Simulation summary

At the DFT (r2SCAN) level, HfSi3C4 [No. 156] (at 5 GPa) shows a cell volume per atom of 11 Å3/atom.
At the DFT (PBEsol) level, eulytite (Bi4Si3O12) (-0.8% [001] uniaxial strain) shows a cell volume per atom of 14 Å3/atom. Measurements on unstrained Bi4Si3O12 (I-43d) find a volume of 14.38 Å³/atom (diffraction).
According to DFT (PBE), YCo5 [No. 191] (-0.5% (10-10) biaxial strain) has a cell volume per atom of 14 Å3/atom. As measured, unstrained YCo5 (P6/mmm) has a volume of 13.88 Å³/atom (diffraction).
According to DFT (PBEsol), tetragonal LaOCl [No. 129] (-1.5% (001) biaxial strain) has a cell volume per atom of 19 Å3/atom. In experiments on unstrained LaOCl (P4/nmm), the volume is 19.47 Å³/atom (293 K, diffraction).
According to DFT (PBE), rock-salt ScN [Fm-3m] (+1.2% biaxial strain in the (001) plane) has a cell volume per atom of 12 Å3/atom. Experimentally, unstrained ScN (Fm-3m) has a volume of 10.94 Å³/atom (diffraction).
At the LAK level, Al3N2P [No. 156] shows a cell volume per atom of 13 Å3/atom.
At the rVV10 level, CdSn5Se6 [No. 35] shows a cell volume per atom of 29 Å3/atom.
According to DFT (PBEsol), ordered Ga0.25Al0.75N [No. 115] (-2.4% (110) biaxial strain) has a cell volume per atom of 10 Å3/atom.